Computed values

monoclinic ordered Si$_{1.5}$Ge$_{0.5}$C$_{3}$ (space group Cm, #8), +2.4% uniaxial strain parallel to [100] by DFT (r2SCAN) -> volume 10 Å³/atom
trigonal zinc monoxide (space group P3m1, #156) by PET-OMAD-S (machine-learned potential) -> volume 12 Å³/atom; vs lab value: ZnO (P63mc): volume 11.90 Å³/atom (298 K, diffraction)
orthorhombic indium monoantimonide (space group Cmcm, #63) by PET-MAD-S 1.6 (machine-learned potential) -> volume 28 Å³/atom; vs lab value: InSb (F-43m): volume 33.85 Å³/atom (diffraction)
monoclinic N2 O1 Se3 (space group Cc, #9) by r²SCAN+D3(BJ) -> volume 19 Å³/atom
orthorhombic Be4 Se1 Te4 Zn1 (space group Imm2, #44) by DFT (PBEsol) -> volume 22 Å³/atom
orthorhombic Rh1 Ta3 (space group Cmcm, #63) by DFT (PBEsol) -> volume 16 Å³/atom
rhombohedral Ir1 O1 Y3 (space group R$\bar{3}$c, #167) by DFT (r2SCAN) -> volume 20 Å³/atom
rhombohedral I6 Sn1 Sr2 (space group R$\bar{3}$m, #166), pressurized to 2 GPa by DFT-LDA -> volume 37 Å³/atom
monoclinic S4 Se2 Sn2 Zr1 (space group C2/m, #12), (001) plane strained biaxially by +1.5% by r²SCAN+D3(BJ) -> volume 25 Å³/atom
TiSi2-type titanium digermanide by DFT (PBEsol) -> volume 15 Å³/atom; vs lab value: volume 15.97 Å³/atom (diffraction)
Al2Zr2Se3S3 (space group Pm) by hybrid DFT (HSE06) -> volume 21 Å³/atom
Cd4HgSe2Te3 (space group R3m), at 2 GPa by GAM -> volume 34 Å³/atom
LaY5Bi6 (space group C2/m), -0.8% uniaxial strain along [100] by PET-MAD-S 1.6 (machine-learned potential) -> volume 32 Å³/atom
rhombohedral ordered Mg$_{0.2}$Cd$_{0.4}$Hg$_{0.4}$S (space group R3m, #160) by PET-OMat-S+D3(BJ) (machine-learned potential) -> volume 25 Å³/atom
MnN (space group I4/mmm), +1% biaxial strain in the (001) plane by PET-OMat-S (machine-learned potential) -> volume 9 Å³/atom
trigonal Nb2 S4 Se2 W1 (space group P3m1, #156), (0001) plane strained biaxially by +4.5% by rev-vdW-DF2 -> volume 22 Å³/atom
BeAg2GeTe3S (space group P1) by DFT-LDA -> volume 25 Å³/atom
MgPd3Cu2 (space group P-3m1), +3% biaxial strain in the (10-10) plane by DFT (r2SCAN) -> volume 14 Å³/atom
Sn4Se3Te (space group Cmmm), -2.4% biaxial strain in the (010) plane by DFT (PBEsol) -> volume 26 Å³/atom
CdZnO2 (space group Pmmm), at 8 GPa by HSE06+D3 -> volume 11 Å³/atom
trigonal Hf1 Se4 Ta1 (space group P$\bar{3}$m1, #164), (0001) plane strained biaxially by +1.5% by rev-vdW-DF2 -> volume 24 Å³/atom
orthorhombic As1 Sc4 Se3 (space group Cmmm, #65), +3% uniaxial strain parallel to [010] by DFT (r2SCAN) -> volume 21 Å³/atom
monoclinic Ag2 In5 (space group C2/m, #12) by AM05 -> volume 23 Å³/atom
trigonal F6 Mo1 Rb2 (space group P$\bar{3}$m1, #164) by MACE-MPA-0 (machine-learned potential) -> volume 19 Å³/atom